Q: What does LDA give for TiCr₃Al₂C₂ (space group P3m1, No. 156) ([112̄0] axis strained uniaxially by -2.4%)?
A: The computed energy band gap is 0.00 eV.

Task: estimate the HSE06 result for wurtzite AlN (space group P63mc) (+1.2% shear strain between [0001] and [1-100]).
Answer: computed energy band gap 5.39 eV
Measurements on unstrained AlN (2H, P63mc) find a band gap of 6.2 eV (direct).

Task: estimate the MS2 result for LiAg₃ (space group P6₃/mmc, No. 194) (+3% isotropic strain within the (0001) plane).
Answer: computed energy band gap 0.00 eV

Task: estimate the PBE result for Sc₂AsPO₈ (space group I4̄m2, No. 119) (+0.75% isotropic strain within the (001) plane).
Answer: computed energy band gap 4.22 eV

Task: estimate the PW91 result for hexagonal cadmium monosulfide.
Answer: computed energy band gap 1.07 eV
As measured, it has a band gap of 2.42 eV (bulk).

Task: estimate the HSE06 result for WMoS4 (space group P-6m2) (+3% biaxial strain in the (0001) plane).
Answer: computed energy band gap 0.82 eV
Experiment gives unstrained WMoS4 (alloy, P63/mmc) a band gap of 1.4 eV (photoluminescence at ambient conditions).

Q: What does GW (G0W0 from PBE) give for anatase-type tin(IV) oxide (-4.5% biaxial strain in (100), no Poisson relaxation)?
A: The computed energy band gap is 4.22 eV.
In experiments on unstrained SnO2 (P42/mnm), the band gap is 3.6 eV (bulk).

Q: What does HSE06@PBE give for ordered Ge₀.₅Si₂.₅N₄ (space group Pm, No. 6) (applied [010]–[001] shear of +6.75%)?
A: The computed energy band gap is 5.55 eV.

Task: estimate the PBE result for titanium orthosilicate (TiSiO₄) (space group Cmmm, No. 65) (+0.5% isotropic strain within the (010) plane).
Answer: computed energy band gap 1.11 eV

Q: What does HSE06@PBE give for ordered In₀.₅GaAl₀.₅O₃ (space group R3, No. 146)?
A: The computed energy band gap is 4.04 eV.

Q: What does PBEsol give for ordered Hf₀.₅Zr₀.₅O₂ (space group P4̄m2, No. 115) (applied [001]–[110] shear of +3.6%)?
A: The computed energy band gap is 4.22 eV.

Q: What does revPBE give for AgCuAl₃ (space group P3m1, No. 156) (-2.4% isotropic strain within the (0001) plane)?
A: The computed energy band gap is 0.00 eV.

Q: What does PBEsol give for GeSi₂ (space group Cm, No. 8) ([100] axis strained uniaxially by +1%)?
A: The computed energy band gap is 0.30 eV.

Q: What does PBE+D3(BJ) give for NbSeTe (space group P6̄m2, No. 187) (applied [112̄0]–[0001] shear of +0.75%)?
A: The computed energy band gap is 0.00 eV.

Q: What does LAK give for collapsed tetragonal calcium iron arsenide (space group I4/mmm, No. 139)?
A: The computed energy band gap is 0.00 eV.

Task: estimate the PBE result for AgAsSe₂ (space group P4/mmm, No. 123).
Answer: computed energy band gap 0.00 eV
When AgAsSe2 (rocksalt (B1), Fm-3m) is measured, the band gap is 0.9 eV.

Q: What does HSE06@PBE give for Ge₇Si₅ (space group Cm, No. 8)?
A: The computed energy band gap is 1.06 eV.

Q: What does B3LYP+D3(BJ) give for HfGeTi₂O₈ (space group Pmm2, No. 25) (same cell size and shape as HfZrTi₂O₈)?
A: The computed energy band gap is 2.92 eV.

Task: estimate the HSE06 result for HfMoTi₂O₈ (space group P422, No. 89) (remark: doubtful: the step to a band edge, which was taken from another method's bands, may not hold here).
Answer: computed energy band gap 1.72 eV

Q: What does AM05 give for ordered Zn₀.₂₅Cd₀.₇₅S (space group Cm, No. 8) ([001] axis strained uniaxially by +3%)?
A: The computed energy band gap is 1.25 eV.

Task: estimate the PBE result for Mn₃Co₆Ga₂Si (space group I4/mmm, No. 139) (+1% isotropic strain within the (001) plane).
Answer: computed energy band gap 0.00 eV

Q: What does HSE06 give for Ge2BiSb3Te8 (space group C222) (remark: doubtful: the step to a band edge, which was taken from another method's bands, may not hold here)?
A: The computed energy band gap is 0.00 eV.

Task: estimate the r²SCAN result for BaPbNb₂O₆ (space group P4/mmm, No. 123) (P4/mmm site ordering, fraction of unlike pairs = 33%).
Answer: computed energy band gap 0.00 eV

Task: estimate the HSE06 result for Ga₆PAs₅ (space group P3m1, No. 156).
Answer: computed energy band gap 1.58 eV

Task: estimate the r²SCAN result for InAl₂As₃ (space group P3m1, No. 156).
Answer: computed energy band gap 1.37 eV

Task: estimate the r²SCAN result for LuF3 (space group P-3m1).
Answer: computed energy band gap 7.23 eV

Task: estimate the revTPSS result for HgIn₂Te₄ (space group Ama2, No. 40).
Answer: computed energy band gap 0.34 eV
Experiment gives HgIn2Te4 (phase not stated) a band gap of 0.86 eV (298 K, defect chalcopyrite structure uncertain).

Q: What does GW (G0W0 from PBEsol) give for InAl₂P₃ (space group Pmm2, No. 25)?
A: The computed energy band gap is 2.11 eV.

Task: estimate the GW (G0W0 from PBE) result for MoSSe (space group P3̄m1, No. 164) (remark: doubtful).
Answer: computed energy band gap 1.03 eV
As measured, MoSSe (Janus 1H monolayer, P3m1) has an optical gap of 1.75 eV (monolayer, 77 K, photoluminescence).

Q: What does PBEsol give for Ba₂TiNbO₆ (space group P4/mmm, No. 123) (same cell size and shape as Sr₂TiNbO₆)?
A: The computed energy band gap is 0.00 eV.

Task: estimate the HSE06@PBE result for ordered KTa₀.₅Nb₀.₅O₃ (space group R3m, No. 160).
Answer: computed energy band gap 3.85 eV
Experimentally, KTa0.5Nb0.5O3 (alloy) has a band gap of 3.6 eV.

Q: What does GW (G0W0 from PBE) give for BaCdPF (space group P4/nmm, No. 129)?
A: The computed energy band gap is 1.88 eV.